Ga2(TeO3)3·3H2O (R3c): theory against experiment

Volume: calculated: r²SCAN 11.14 Å³/atom | measured: 11.62 Å³/atom (295 K, diffraction)